DFT results

trigonal Fe2MnPd (space group P3m1), -1% biaxial strain in the (0001) plane by SevenNet-l3i5 (machine-learned potential) (remark: not the ground state) -> volume 12 Å³/atom
trigonal ordered Mg0.5Zn0.5O (space group P3m1), +1.5% biaxial strain in the (11-20) plane by rigid-ion Morse (force field) -> volume 12 Å³/atom
WMoSe3Te (space group P3m1), -0.8% biaxial strain in the (0001) plane by rev-vdW-DF2 -> volume 21 Å³/atom
zinc-blende GaN, at 4 GPa by PBE -> volume 12 Å³/atom; vs measured: GaN (P63mc) at ambient pressure: volume = 11.52 Å³/atom (diffraction)
tetragonal Pb2S3Sn (space group I4/mmm), +0.75% uniaxial strain along [001] by PET-OMAD-S (machine-learned potential) -> volume 25 Å³/atom
orthorhombic AlEuGa2Pt (space group Imm2) by PBEsol -> volume 19 Å³/atom
monoclinic AsIn8N7 (space group Cm), -1% biaxial strain in the (100) plane by PET-MAD-S 1.6 (machine-learned potential) -> volume 17 Å³/atom
HfZrTi2Se8 (space group C222), -0.75% biaxial strain in the (010) plane by GFN1-xTB (tight binding) -> volume 24 Å³/atom
orthorhombic AsMoP (space group Cmc2_1), +3.6% uniaxial strain along [100] by PET-OMAD-S (machine-learned potential) -> volume 16 Å³/atom
orthorhombic HfO4V (space group Cmmm) by PBEsol -> volume 11 Å³/atom
orthorhombic S5Ta2 (space group Pmm2) by SevenNet-0 (machine-learned potential) -> volume 23 Å³/atom
antiperovskite Ca3OPb, at 1 GPa by PET-OMAD-S (machine-learned potential) -> volume 22 Å³/atom; vs measured: Ca3OPb (Pm-3m) at ambient pressure: volume = 22.77 Å³/atom (diffraction)